Formula & Space group & Theory & Result & measured \\
\hline
GaN & - & revTPSS & lattice constant a 3.205 Å; lattice constant c 5.216 Å & a = 3.189, c = 5.185 Å (wurtzite, 298 K) \\
beta-FeNaO₂ & - & HSE & lattice constant a 5.698 Å; lattice constant b 7.090 Å; lattice constant c 5.396 Å & a = 5.672, b = 7.136, c = 5.377 Å (diffraction, on the paper's own axes) \\
pyrochlore Os₂KO₆ & - & revPBE+D3 & lattice constant a 10.156 Å & a = 10.086 Å (diffraction) \\
Ga₅Dy₃O₁₂ & Ia-3d & r²SCAN+D4 & lattice constant a 12.235 Å & a = 12.307 Å (garnet, 298 K) \\